Computed values

Formula & Space group & System & Functional & Volume [Å³/atom] & expt. \\
\hline
tetragonal Ni5TlP & P4/mmm & - & r²SCAN+rVV10 & 12.3 & - \\
cubic ZnTiF6 & Fm-3m & P = 4 GPa & AM05 & 14.2 & - \\
ZrTi3O8 & Pm & - & r2SCAN meta-GGA & 12.1 & - \\
Au2CdGeS3Te & Cm & - & MACE-MPA-0 (machine-learned potential) & 26.8 & - \\
Ru2NiGe2 & I4mm & - & MACE-MPA-0 (machine-learned potential) & 13.3 & - \\
monoclinic Si & C2/m & - & DFT-LDA & 20.3 & Si (Fd-3m): volume 20.02 Å³/atom (diffraction) \\
orthorhombic ordered Ge0.6Si0.4 & Imma & - & SCAN+rVV10 & 21.3 & - \\
tetragonal Ti2Ag5 & I4/mmm & uniaxial strain ∥ [100]: +0.75% & DFT (PBEsol) & 16.6 & - \\
ilmenite CdTiO3 & R-3 & at 6 GPa & r2SCAN meta-GGA & 11.5 & CdTiO3 (R-3) at ambient pressure: volume 11.85 Å³/atom (diffraction) \\
CuSn2Te3 & Immm & +2.4% uniaxial strain along [100] & DFT (PBEsol) & 26.8 & - \\
In3Ga3PSb5 & Pmm2 & - & DFT (PBEsol) & 23.7 & - \\
triclinic HfPtS4 & P1 & - & PET-MAD-S 1.6+D3(BJ) (machine-learned potential) & 20.7 & - \\
tetragonal AgInGa5 & P4/mmm & (110) plane strained biaxially by -1.2% & HSE06 hybrid DFT & 20.4 & - \\
orthorhombic SrSmNi2O5 & Pmma & - & PBE+U & 12.7 & - \\
orthorhombic BaYb2NiO5 & Immm & uniaxial strain ∥ [001]: +0.75% & r2SCAN meta-GGA & 13.1 & unstrained BaYb2NiO5 (Immm): volume 13.11 Å³/atom (diffraction) \\
antifluorite Mg2Ge & Fm-3m & (111) plane strained biaxially by +2% & optB88-vdW & 22.8 & - \\